{"formula": "tetragonal RuGaO4", "sg": "P-42_1m", "xc": "r²SCAN", "ρ [g/cc]": 6.30, "signed distance to the hull of all other phases (positive above) [meV per atom]": 6, "cohesive energy [eV per atom]": 4.88}
{"formula": "orthorhombic Ti2Mn2CoCdO8", "sg": "Imm2", "xc": "r2SCAN+U", "volume [Å3/atom]": 11.8}
{"formula": "orthorhombic FeTe4", "sg": "Cmcm", "xc": "r2SCAN+rVV10", "net spin moment [μB/atom]": 0.47}
{"formula": "Sc2Co3Ru", "sg": "R-3m", "xc": "r²SCAN", "net spin moment [μB/atom]": 0.74}
{"formula": "trigonal P3N5", "sg": "P-3", "xc": "r2SCAN+rVV10", "volume [Å3/atom]": 10.8, "lab value": "P3N5 (Imm2): volume 9.25 Å³/atom (diffraction)"}
{"formula": "triclinic CrLiHP2O7", "sg": "P-1", "xc": "r2SCAN+U", "G [GPa]": 27, "Young's modulus E [GPa]": 67}
{"formula": "rhombohedral PaAg4Sb3O12", "sg": "R3m", "xc": "r²SCAN", "calculated bandgap energy [eV]": 1.05}
{"formula": "Sb2O5", "sg": "C2/c", "case": "(331) surface", "xc": "r²SCAN", "surface energy per unit area [J m-2]": 1.14}